* Al2B4PN5 [C222, orthorhombic], neutral point defect Li_i, 24-atom cell: r2SCAN calculated largest eigenvalue gap in the neighborhood of the Fermi level 2.065 eV, calculated occupied-unoccupied gap 0.000 eV
* YScInN3 [Imm2, orthorhombic], point defect Ge_In, 1 in 5: PBE calculated largest eigenvalue gap in the neighborhood of the Fermi level 0.783 eV, calculated occupied-unoccupied gap 0.000 eV
* Bi4S3Se3 [Pm, monoclinic], point defect In_Bi (site 7 of 8), 1 in 16: HSE06@PBE calculated largest eigenvalue gap in the neighborhood of the Fermi level 1.571 eV, calculated occupied-unoccupied gap 1.571 eV
* Rb2PtI6 [Fm-3m, cubic], point defect Cl_I, 1 in 24: TPSS calculated largest eigenvalue gap in the neighborhood of the Fermi level 0.662 eV, calculated occupied-unoccupied gap 0.662 eV [measured: undoped Rb2PtI6 (Fm-3m): optical gap 1.33 eV (powder)]